According to r²SCAN, Pd₂Cu₃In (space group P6̄2m) has a ΔHf of -0.2 eV per atom.
At the GGA-PBEsol level, ZrPtIn (space group F4̄3m) shows a B0 of 134 GPa.
At the rVV10 level, 1T-niobium(IV) selenide (space group P3̄m1) (at 8 GPa) (remark: without LO-TO splitting) shows a highest phonon wavenumber at q = 0 (without LO–TO splitting) of 312 cm^-1.
At the GGA-PBEsol level, YNiSiN (space group P4/nmm) (on the lattice of LaNiSiN) shows a density of electronic states g(E) within roughly 0.2 eV on either side of the Fermi level of 0.432 states/eV per atom.
At the LDA level, Al3P2As (space group I-4m2) (+3% biaxial strain in the (001) plane) shows an E(ε) − E(0) of 13.55 meV per atom and a direction-averaged in-plane stress σip (positive for tension) of 3.382 GPa.
At the MACE-MPA-0 (machine-learned potential) level, ZrRuFeSn (space group F4̄3m) (under uniaxial strain of +2.4% in the [110] direction, other dimensions fixed) shows an E(ε) − E(0) of 8.194 meV per atom and a uniaxial normal stress (compression negative) of 6.500 GPa.
According to r²SCAN, Zn5SSe4 (space group R3m) (remark: doubtful) has a κL along the c axis at 300 K of 12.37 W/m-K.
According to HSE, In₃BiTe₄ (space group I4/mmm) has a ΔHf of -0.3 eV per atom.
According to r2SCAN+rVV10, Ni₃Pd (space group Fmmm) has a net magnetic moment μ of 0.7 μB per atom. Experiment gives Ni0.75Pd0.25 (alloy, Fm-3m) a saturation moment per atom of 0.59 μB.
At the r²SCAN level, Zr6ZnP2 (space group P-62m) shows a density of electronic states g(E) within roughly 0.2 eV on either side of the Fermi level of 0.727 states/eV per atom.
At the r²SCAN level, Sr2Ge4Te5S (space group C2/m) shows a V/N of 29 Å³ per atom.
At the GGA-PBEsol level, GaAg₃ (space group Pm3̄m) shows a V/N of 16 Å³ per atom.
According to PET-MAD-S 1.6 (machine-learned potential), Nb₃Mo₅ (space group Cmmm) has a G_Hill of 69.00 GPa, a Young's modulus (Voigt–Reuss–Hill average) of 180.3 GPa, a Poisson's ratio (Hill) of 0.306, a polycrystalline P-wave velocity of 5.094 km/s, a speed of sound (shear waves, polycrystal) of 2.692 km/s and an elastic-constant Debye temperature TD of 351.7 K.
According to GGA-PBEsol, YHgO₆I (space group P312) (lattice parameters set to AcHgO₆I values) has a softest optical mode frequency at q = 0 (negative if unstable) of 36.08 cm^-1.
According to GGA-PBEsol, BaGe2 (space group R-3m) has a calculated energy gap of 0.0 eV. Experiment gives BaGe2 (orthorhombic, Pnma) a band gap of 1.0 eV.
At the LDA level, Sc₂GeSb₂Te₇ (space group P3̄m1) ((0001) biaxial strain, ε = +1%) shows an E(ε) − E(0) of 1.400 meV per atom and a direction-averaged in-plane stress σip (positive for tension) of 0.802 GPa.
According to DD-PBE0, silicon ditelluride (space group Ibam) has a calculated energy gap of 1.2 eV.
At the MACE-MPA-0 (machine-learned potential) level, Mg₂HgZnS₄ (space group I4̄2m) shows a C44 of 30.56 GPa, a Poisson's ratio (Hill) of 0.338, a polycrystalline P-wave velocity of 4.661 km/s, a speed of sound (shear waves, polycrystal) of 2.306 km/s and an elastic-constant Debye temperature TD of 269.9 K.
According to GGA-PBEsol, ZrAuCu₄ (space group P6/mmm) has a C33 of 191.2 GPa, a C44 of 46.82 GPa, a Poisson's ratio (Hill) of 0.349, a polycrystalline P-wave velocity of 4.579 km/s, a speed of sound (shear waves, polycrystal) of 2.205 km/s and an elastic-constant Debye temperature TD of 304.6 K.
At the r²SCAN level, CsRbAuSb (space group P21/m) (on the lattice of CsRbAgSb) (remark: without LO-TO splitting) shows a highest phonon wavenumber at q = 0 (without LO–TO splitting) of 171 cm^-1.
At the GGA-PBEsol level, Ba₂Mg₂Se₃S (space group Pmm2) shows an ε∞ (isotropic average) of 5.723 and a long-wavelength index of refraction (isotropic average) of 2.392.
According to SevenNet-l3i5 (machine-learned potential), ScPdCuGe₂ (space group I4̄m2) has a C44 of 25.29 GPa, a Poisson's ratio (Hill) of 0.440, a polycrystalline P-wave velocity of 4.256 km/s, a speed of sound (shear waves, polycrystal) of 1.397 km/s and an elastic-constant Debye temperature TD of 185.2 K.
At the HSE level, wurtzite indium monophosphide (-1.6% [112̄0] uniaxial strain) shows a mean transverse strain ε_trans of 0.422 %.
At the HSE level, LaPdGe (space group I41md) shows a calculated energy gap of 0.0 eV.